First-principles data

3R-MoS2 (R3m)
functional: GW (G0W0 from PBE)
calculated smallest direct gap: 2.211 eV

HfZrO4 (hafnium zirconium oxide) (P-4m2), +1% isotropic strain within the (001) plane
functional: HSE06@PBE
calculated smallest direct gap: 6.218 eV

cubic LaAlO3 (Pm-3m), +0.75% isotropic strain within the (001) plane
functional: GW (G0W0 from PBE)
calculated smallest direct gap: 4.850 eV
expt.: unstrained LaAlO3 (R-3c): band gap 5.6 eV (single crystal, optical measurement)

GeSnO4 (Cmmm)
functional: HSE06 hybrid DFT
calculated smallest direct gap: 2.451 eV

CsSnBr3 (cesium tin bromide) (Pm-3m), lattice parameters set to CsSnI3 values
functional: HSE06@PBE
calculated smallest direct gap: 1.787 eV

α-NaOH (Cmcm), -1.5% [100] uniaxial strain
functional: GW (G0W0 from PBE)
calculated smallest direct gap: 5.670 eV

CsAu3Se2 (cesium gold selenide) (P-3m1)
functional: DFT (PBE)
calculated smallest direct gap: 2.392 eV

H2HgSnO4 (Pmc2_1), +2% isotropic strain within the (001) plane
functional: mBJ
calculated smallest direct gap: 1.699 eV

Mg2CdZn2Te5 (magnesium cadmium zinc telluride) (Imm2), +1.5% isotropic strain within the (010) plane
functional: PBE0+D3(BJ)-ATM
calculated smallest direct gap: 2.770 eV

ilmenite-type ZnGeO3 (R-3)
functional: HSE06@PBE
calculated smallest direct gap: 4.509 eV

Al2PAs (P3m1), -0.8% [0001] uniaxial strain
functional: DFT (PBEsol)
calculated smallest direct gap: 1.818 eV

CuBiF4 (copper bismuth fluoride) (R-3m)
functional: PBE+D3(BJ)
calculated smallest direct gap: 0.875 eV